DFT results

Co3NiCu3 (Imm2, no. 44) was studied in EAM (force field), where its bulk modulus B equals 140 GPa. LaY3Si4 (Amm2, no. 38) was studied in MACE-MPA-0 (machine-learned potential), where its bulk modulus B equals 74 GPa. Within r2SCAN meta-GGA, WCr5 (P-1, no. 2) is found to have a bulk modulus B of 281 GPa. Within PET-OMat-S (machine-learned potential), Y6Ir3CoNi2Zn3 (Imm2) is found to have a bulk modulus B of 100 GPa. Within GGA-PBEsol, Pd2Ni2AsP (P4mm, no. 99) is found to have a bulk modulus B of 179 GPa. Within MACE-MPA-0 (machine-learned potential), Ta5Nb3Mn4In4 (I4mm, no. 107) is found to have a bulk modulus B of 122 GPa. AlGaGe2Se2 (P2/m, no. 10) was studied in DFT-LDA, where its bulk modulus B equals 38 GPa. Fe2CrMn (Immm, no. 71) was studied in PET-OMat-S (machine-learned potential), where its bulk modulus B equals 152 GPa. Within GGA-PBEsol, Zr4VCN4 (I4mm, no. 107) is found to have a bulk modulus B of 252 GPa. Sc2CF2 (R-3m, no. 166) was studied in SevenNet-l3i5+D3(BJ) (machine-learned potential), where its bulk modulus B equals 75 GPa. Within GGA-PBEsol, AcLaS4 (Cm) is found to have a bulk modulus B of 65 GPa. Within SevenNet-l3i5 (machine-learned potential), Zn4In4Ga3Ge (P1, no. 1) is found to have a bulk modulus B of 44 GPa. Within PET-MAD-S 1.6 (machine-learned potential), Cu2HfSe2S (P21/m, no. 11) is found to have a bulk modulus B of 49 GPa. Within GGA-PBEsol, Pt5In2Ga (Pbam) is found to have a bulk modulus B of 195 GPa. Within r2SCAN meta-GGA, ziesite (copper pyrovanadate) (remark: not the ground state) is found to have a bulk modulus B of 80 GPa. As measured, Cu2V2O7 (C2/c) has a bulk modulus of 53.9 GPa (single crystal, single-crystal X-ray diffraction in helium). Pd8AuSn6 (R-3, no. 148) was studied in GGA-PBEsol, where its bulk modulus B equals 123 GPa. Within r2SCAN meta-GGA, Hf3ZrTi4As4 (Amm2, no. 38) is found to have a bulk modulus B of 150 GPa. NiSb2O6 (P42/mnm) was studied in GGA-PBEsol, where its bulk modulus B equals 190 GPa. CaTi2WO8 (C2/m, no. 12) was studied in PET-OMAD-S (machine-learned potential) (remark: doubtful: it relaxed to a cell whose proportions differ from the given one's by over 8%), where its bulk modulus B equals 101 GPa. Within GGA-PBEsol, ThRh2B2C (I4/mmm, no. 139) is found to have a bulk modulus B of 237 GPa. Within PET-MAD-S 1.6 (machine-learned potential), Ca2Ru2BC (P4mm, no. 99) is found to have a bulk modulus B of 38 GPa. Pd7In (I4/mmm, no. 139) was studied in MACE-MPA-0 (machine-learned potential), where its bulk modulus B equals 140 GPa. Ir2ZnAl (P4/mmm) was studied in GGA-PBEsol, where its bulk modulus B equals 245 GPa. Within PET-MAD-S 1.6 (machine-learned potential), ScAuSnS2Se (Cmcm, no. 63) is found to have a bulk modulus B of 49 GPa. Within GGA-PBEsol, RbTlIn2I3Cl (Pm, no. 6) is found to have a bulk modulus B of 13 GPa. Within GGA-PBEsol, Ta2IrRu5Si4 (I4/mmm, no. 139) is found to have a bulk modulus B of 278 GPa. GaAlBSb3 (Imm2, no. 44) was studied in r2SCAN meta-GGA, where its bulk modulus B equals 65 GPa. Within PET-OMAD-S (machine-learned potential), Ca2Pt2In (C2/c) is found to have a bulk modulus B of 75 GPa. Ta5W3 (Im-3m, no. 229) was studied in HSE06 hybrid DFT, where its bulk modulus B equals 246 GPa. BaPbI (R-3m, no. 166) was studied in SevenNet-l3i5+D3(BJ) (machine-learned potential), where its bulk modulus B equals 13 GPa. ScZrSnC (P-6m2, no. 187) was studied in PET-OMAD-S (machine-learned potential), where its bulk modulus B equals 104 GPa. RbKAu2 (Amm2, no. 38) was studied in PET-MAD-S 1.6 (machine-learned potential), where its bulk modulus B equals 17 GPa.